Computed values

compound; space group; method; volume [Å³ per atom]; lab value
ScAl6; No. 65; r2SCAN; 16.7; -
β-lead monoxide; -; optB86b-vdW; 19.5; volume = 19.08 Å³/atom (diffraction)